Simulation summary

monoclinic VP4 in C2/c, -1.6% biaxial strain in the (100) plane / LDA / computed E_gap 0.00 eV
Zr2GeSnO8 in I-4 / HSE / computed E_gap 5.42 eV
rutile GeO2 in P42/mnm, +3% shear strain between [001] and [100] / GGA-PBEsol / computed E_gap 1.57 eV; vs measured: unstrained GeO2 (rutile, P42/mnm): band gap = 4.68 eV (10 K, optical absorption)
monoclinic VWGe4 in C2/m / optB88-vdW / computed E_gap 0.00 eV
rhombohedral Na2SnTeO6 in R3, -2% uniaxial strain along [0001] / DD-RSH-CAM / computed E_gap 6.53 eV
3C-SiC in F-43m / LC-ωPBE / computed E_gap 7.13 eV; vs measured: band gap = 2.4 eV (3C, zincblende, 298 K)
tetragonal YScAg in I4mm / HSEsol / computed E_gap 0.00 eV
orthorhombic Tl3VSe2S2 in Fmm2 / vdW-DF2 / computed E_gap 1.37 eV
monoclinic SrSnS2 in Pm, on the lattice of SrGeS2 / WC / computed E_gap 0.51 eV
tetragonal RuNiRh in I4mm / GGA-PBEsol / computed E_gap 0.00 eV
zinc-blende SiGe in F-43m, -0.5% uniaxial strain along [110] / HSEsol / computed E_gap 0.99 eV; vs measured: Si0.5Ge0.5 (alloy, amorphous): optical gap = 1.43 eV (film, hydrogenated a-Si,Ge:H, about 50 at.% Ge, magnetron sputtered, Tauc plot)
orthorhombic TaVW2 in Imm2 / LDA / computed E_gap 0.00 eV
monoclinic TlGaSSe in C2/m / rVV10 (remark: doubtful: the gap is so narrow that the bands may be crossed or inverted) / computed E_gap 0.10 eV
monoclinic SrHfP2O8 in C2/m / r²SCAN / computed E_gap 5.40 eV
orthorhombic ZrCu2Ni2Ga in Imm2, +1% biaxial strain in the (001) plane, other dimensions held / GGA-PBEsol / computed E_gap 0.00 eV
Co2Fe3 in C2/m, -2.4% biaxial strain in the (001) plane / LDA / computed E_gap 0.00 eV
BaSe in P63/mmc / evGW0@PBEsol / computed E_gap 2.93 eV; vs measured: BaSe (NaCl type, Fm-3m): band gap = 3.42 eV (single crystal, 2 K, indirect, X conduction band to Gamma valence band)
orthorhombic W3NbC2N2 in Pmm2, on the lattice of Ta3NbC2N2 / GGA-PBEsol / computed E_gap 0.00 eV
Ta5NbC2N4 in Amm2 / HSE / computed E_gap 0.00 eV
Ta2W4Ti in R-3m / WC / computed E_gap 0.00 eV
tetragonal SiTe2 in I-42d, -1.6% uniaxial strain along [001] / r2SCANh / computed E_gap 1.82 eV
rhombohedral In3GaAlSb5 in R3m, +1.5% shear strain between [0001] and [1-100] / HSE12s+SOC (remark: doubtful: the gap is so narrow that the bands may be crossed or inverted) / computed E_gap 0.13 eV
trigonal BaLaZn2Si2 in P-3m1 / HSE03 / computed E_gap 0.00 eV
In6NP4As in R3, -1% biaxial strain in the (0001) plane / r2SCAN0 / computed E_gap 1.38 eV
Au2AgInSb in P3m1 / r2SCAN+SOC / computed E_gap 0.00 eV
orthorhombic HgZn2Te3 in Imm2 / GGA-PBEsol / computed E_gap 0.43 eV
hexagonal FrAlTe2 in P63/mmc / HSE / computed E_gap 1.30 eV
trigonal HfSn2S6 in P-31m / HSE03+SOC / computed E_gap 1.33 eV
orthorhombic InAlB2P4 in Pmm2, at 5 GPa / GW (G0W0@HSE06) / computed E_gap 1.02 eV
tetragonal InGaSb2 in P-4m2, +5.4% shear strain between [110] and [001] / LDA / computed E_gap 0.00 eV; vs measured: unstrained Ga0.5In0.5Sb (alloy, F-43m): band gap = 0.34 eV
orthorhombic Sr3BrCl5 in Amm2 / DD-RSH-CAM / computed E_gap 7.87 eV
TaW5Rh2 in P-4m2 / HSE / computed E_gap 0.00 eV